First-principles data

According to GAM, Sn4Ge7Si [P3m1] (under biaxial strain of -3% in the (0001) plane, other dimensions fixed) has a calculated band gap of 0.0 eV.
At the r²SCAN level, RhRuAl2 [Fm-3m] (cell parameters taken from RhCoAl2) shows a calculated band gap of 0.0 eV.
According to optB88-vdW, TeS2 [C2] (+2.25% shear strain between [001] and [010]) has a calculated band gap of 1.3 eV.
According to HSE06+D3, Xe [P63/mmc] (at 3 GPa) has a calculated band gap of 7.6 eV. Experimentally, Xe (solid, Fm-3m) at ambient pressure has a band gap of 9.33 eV.
According to HSE, titanium monosilicide [P2_1/m] has a calculated band gap of 0.0 eV. In experiments on TiSi (Pnma), the band gap is 0 eV (metallic, no gap).
According to HSE, Sr4As2BrI [R-3m] has a calculated band gap of 2.2 eV.
According to HSE, SrAg2SiSTe3 [Cm] (on the lattice of BaAg2SiSTe3) has a calculated band gap of 1.6 eV.
At the HSE12s level, CsScC2S6 [R-3] shows a calculated band gap of 2.1 eV.
At the HSE level, B2NP [R3m] (under biaxial strain of +0.75% in the (0001) plane) shows a calculated band gap of 1.1 eV.
At the DFT-LDA level, GeSi3 [Cmcm] (-2.25% biaxial strain in the (001) plane) shows a calculated band gap of 0.0 eV.
At the HSE12s level, LiSc2NbO6 [R3] shows a calculated band gap of 5.7 eV.
At the PBE0 level, GeSb2Se4 [R-3m] ([0001] axis strained by -2.25%, remaining dimensions unchanged) shows a calculated band gap of 0.7 eV.
According to LDA (VWN), alpha-cobalt metal [P6_3/mmc] has a calculated band gap of 0.0 eV. In experiments on it, the band gap is 0 eV (a metal, no gap).
At the GGA-PBEsol level, CdZn2S2Se [Imm2] shows a calculated band gap of 1.1 eV.
According to r²SCAN, MgCd2HgTe4 [P-42m] (at 4 gigapascals) has a calculated band gap of 1.3 eV.
According to r²SCAN, Pd2CuSn2 [P-3m1] has a calculated band gap of 0.0 eV.